Computed values

Compound & Symmetry & Method & Remark & Result & expt. \\
\hline
TmWO$_4$Cl & P-1, no. 2 & r²SCAN & 4f levels left out & calculated least direct gap slope with log volume -1.05 eV; hydrostatic bulk modulus 69.5 GPa & - \\
open-framework elemental silicon (Si24) & - & r²SCAN & - & calculated least direct gap slope with log volume 0.53 eV; hydrostatic bulk modulus 91.3 GPa & bulk modulus 91 GPa (powder, synchrotron X-ray diffraction in a diamond anvil cell) \\
BiO(NO3) & Aem2 & r²SCAN+rVV10 & - & calculated least direct gap slope with log volume 0.09 eV; hydrostatic bulk modulus 38.5 GPa & - \\
CrW3(PO4)6 & P1 & r²SCAN+U & - & calculated least direct gap slope with log volume 0.04 eV; log moment slope with log volume 0.05; hydrostatic bulk modulus 60.2 GPa & - \\
C$_4$H$_7$CdIN$_2$OS$_2$ & P2$_1$/c, no. 14 & r²SCAN+rVV10 & - & calculated least direct gap slope with log volume 0.52 eV; hydrostatic bulk modulus 14.1 GPa & - \\
Ba$_6$Sn$_7$S$_{20}$ & C2/c, no. 15 & r²SCAN+rVV10 & - & calculated least direct gap slope with log volume -1.93 eV; hydrostatic bulk modulus 35.3 GPa & - \\
CdV$_2$O$_4$ & I4$_1$/a, no. 88 & r²SCAN+U & - & calculated least direct gap slope with log volume 0.64 eV; log moment slope with log volume 0.19; hydrostatic bulk modulus 173 GPa & - \\
Sr$_3$NbN$_3$ & P6$_3$/m, no. 176 & r²SCAN & - & calculated least direct gap slope with log volume -2.14 eV; hydrostatic bulk modulus 61.2 GPa & - \\
C$_{20}$H$_{16}$N$_4$O$_{16}$Pr$_2$ & P-1, no. 2 & r²SCAN+rVV10 & 4f levels left out & calculated least direct gap slope with log volume 0.57 eV; hydrostatic bulk modulus 33.8 GPa & - \\
Ba$_2$SrBi$_2$ & P-3m1, no. 164 & r²SCAN+rVV10 & - & calculated least direct gap slope with log volume -1.43 eV; hydrostatic bulk modulus 27.2 GPa & - \\
NbO(AsO$_4$) & P4/n, no. 85 & r²SCAN & - & calculated least direct gap slope with log volume 2.95 eV; hydrostatic bulk modulus 58.5 GPa & - \\
WMo$_2$Te$_4$Se$_2$ & P-6m2, no. 187 & r²SCAN+rVV10 & - & calculated least direct gap slope with log volume -1.20 eV; hydrostatic bulk modulus 31.6 GPa & - \\